Computed values

* Si2SO3 (C2), C2 order with 38% unlike pairs: GW (G0W0 from HSE06) calculated band-gap energy 7.6 eV
* scheelite WCaO₄, +3% uniaxial strain parallel to [001]: MACE-MPA-0 (machine-learned potential) V/N 14 A^3/atom [observed: unstrained WCaO4 (I41/a): volume = 13.04 Å³/atom (298 K, diffraction)]
* gamma-TaNO, biaxially strained by +1.6% in the (100) plane: MACE-MPA-0 (machine-learned potential) V/N 14 A^3/atom [observed: unstrained TaNO (C2/m): volume = 13.51 Å³/atom (diffraction)]
* Bi2CN2O2 (P-3m1), -2.4% biaxial strain in the (10-10) plane: BEEF-vdW calculated band-gap energy 2.0 eV
* LiNbO3-type SnZnO₃, (11-20) in-plane biaxial strain of +1.5%, no out-of-plane cell relaxation: PBE0 calculated band-gap energy 3.6 eV [observed: unstrained SnZnO3 (R3c): band gap = 3.4 eV]
* Ge₃Sc₂Se₃Te₃ (R3m): SCAN+rVV10 near-Fermi-level density of states (DOS, window half-width ≈ 0.4 eV) 0.200 states/eV per atom
* Sb5BP6 (C2/m): DFT (PBEsol) near-Fermi-level density of states (DOS, window half-width ≈ 0.4 eV) 0.256 states/eV per atom
* CdK₂Ge (Cmcm), lattice fixed to that of K₂CdSn: DFT (r2SCAN) bulk modulus B 9 GPa